DFT results

DFT-r2SCAN run on Co2N in Pnnm finished: atomic volume = 8.9 Å³/atom [observed: volume 9.52 Å³/atom (diffraction)]
HSE06+D3(BJ) run on C2H6Se6 in P21/c, No. 14, at 2 GPa finished: computed electronic band gap = 0.44 eV
DFT-PBEsol run on Mg2Pb3S3Se2 in Imm2, No. 44, +1% biaxial strain in the (001) plane finished: conduction-band effective mass = 0.24 m₀
MACE-MPA-0 (machine-learned potential) run on CsCa2BiO5 in Immm, No. 71 finished: atomic volume = 16.8 Å³/atom
DFT-HSE06 run on Pd2Au3In2 in C2/m, No. 12 finished: computed electronic band gap = 0.00 eV
SevenNet-0 (machine-learned potential) run on InGaAlSb3 in Cm, No. 8, -3% uniaxial strain along [001] finished: atomic volume = 32.0 Å³/atom
DFT (LDA) run on Al3PAs2 in I-4m2 finished: atomic volume = 21.6 Å³/atom
DFT (LDA) run on La4AlSiNO8 in P21/c (remark: doubtful: it includes the strain energy of another functional's geometry) finished: formation energy = -3.48 eV/atom